{"formula": "YMgTlCl6", "sg": "No. 149", "xc": "vdW-DF2", "mean atomic volume [Å3/atom]": 31.1}
{"formula": "Sn2GeSiO8", "sg": "C2/m", "xc": "DFT-r2SCAN", "mean atomic volume [Å3/atom]": 10.3}
{"formula": "In2LiAgSe4", "sg": "No. 82", "xc": "DFT-r2SCAN", "mean atomic volume [Å3/atom]": 27.2}
{"formula": "NaNbO3 (sodium niobate)", "sg": "No. 99", "xc": "DFT-PBEsol", "mean atomic volume [Å3/atom]": 12.3, "expt.": "NaNbO3 (Pbcm): volume = 11.88 Å³/atom (diffraction)"}
{"formula": "TlGaOs", "sg": "No. 107", "xc": "DFT-PBEsol", "mean atomic volume [Å3/atom]": 17.3}
{"formula": "AgPdSc2", "sg": "No. 71", "xc": "DFT-r2SCAN", "mean atomic volume [Å3/atom]": 18.8}
{"formula": "ordered InP0.75As0.25", "sg": "No. 38", "xc": "DFT (LDA)", "mean atomic volume [Å3/atom]": 25.6}
{"formula": "Ru2Mn2YLaP4", "sg": "No. 21", "xc": "DFT-HSE06", "mean atomic volume [Å3/atom]": 15.5}
{"formula": "TaLi7O6", "sg": "No. 146", "case": "ε_biax = -1.5% in the (11-20) plane", "xc": "DFT-r2SCAN", "mean atomic volume [Å3/atom]": 9.0}
{"formula": "Sc6PtAl2", "sg": "P-62m", "xc": "PET-OMAD-S (machine-learned potential)", "mean atomic volume [Å3/atom]": 21.0}
{"formula": "LiO (lithium peroxide)", "sg": "No. 187", "case": "at 8 GPa", "xc": "WC", "mean atomic volume [Å3/atom]": 7.6, "expt.": "LiO (P63/mmc) at ambient pressure: volume = 8.47 Å³/atom (diffraction)"}
{"formula": "Mg2SiO4 (magnesium orthosilicate)", "sg": "No. 36", "xc": "DFT (LDA)", "mean atomic volume [Å3/atom]": 8.5, "expt.": "Mg2SiO4 (Pnma): volume = 10.37 Å³/atom (diffraction)"}
{"formula": "GaAu2Y2", "sg": "No. 65", "xc": "DFT-r2SCAN", "mean atomic volume [Å3/atom]": 22.2}
{"formula": "Zn3BeO4", "sg": "No. 115", "xc": "DFT-r2SCAN", "mean atomic volume [Å3/atom]": 10.4}
{"formula": "Mg3CaSe4", "sg": "No. 8", "xc": "DFT-PBEsol", "mean atomic volume [Å3/atom]": 28.0}
{"formula": "Heusler AlPd2Hf", "xc": "LAK", "mean atomic volume [Å3/atom]": 16.9}
{"formula": "InSr3O", "sg": "No. 221", "case": "ε_biax = -1% in the (001) plane", "xc": "revTPSS", "mean atomic volume [Å3/atom]": 28.0}
{"formula": "Nb4Hf", "sg": "No. 12", "xc": "SG4", "mean atomic volume [Å3/atom]": 18.2}
{"formula": "CaCu2GeTe4", "sg": "No. 121", "xc": "DFT (LDA)", "mean atomic volume [Å3/atom]": 29.1}
{"formula": "TiNbCN", "sg": "No. 187", "xc": "DFT-PBEsol", "mean atomic volume [Å3/atom]": 10.6}
{"formula": "Sn2GePb2", "sg": "No. 166", "xc": "MS2", "mean atomic volume [Å3/atom]": 34.5}
{"formula": "Rb2SeF6", "sg": "No. 225", "xc": "DFT-PBEsol", "mean atomic volume [Å3/atom]": 18.0}
{"formula": "Zn3ZrY2", "sg": "No. 12", "xc": "BEEF-vdW", "mean atomic volume [Å3/atom]": 21.5}
{"formula": "InGa3N4", "sg": "R3m", "xc": "DFT (LDA)", "mean atomic volume [Å3/atom]": 12.2}
{"formula": "chalcopyrite magnesium germanium arsenide", "xc": "DFT-PBEsol", "mean atomic volume [Å3/atom]": 24.6}
{"formula": "In4TlBr5", "sg": "No. 71", "xc": "PET-MAD-S 1.6 (machine-learned potential)", "mean atomic volume [Å3/atom]": 36.2}
{"formula": "Cd2GeSe4", "sg": "No. 82", "xc": "PET-MAD-S 1.6 (machine-learned potential)", "mean atomic volume [Å3/atom]": 27.2}
{"formula": "Sn2CaTe3", "sg": "No. 164", "xc": "DFT-PBEsol", "mean atomic volume [Å3/atom]": 31.5}
{"formula": "ordered Cd0.5Hg0.5S", "sg": "No. 160", "xc": "MACE-MPA-0 (machine-learned potential)", "mean atomic volume [Å3/atom]": 26.7}
{"formula": "SnLa2PbO6", "sg": "No. 146", "xc": "PBEsol+D3", "mean atomic volume [Å3/atom]": 16.1}
{"formula": "Zn3Mg2S3Te2", "sg": "No. 160", "xc": "AM05", "mean atomic volume [Å3/atom]": 24.7}
{"formula": "ordered Ga0.5Al0.5P", "sg": "No. 160", "case": "at 3 GPa", "xc": "WC", "mean atomic volume [Å3/atom]": 19.9}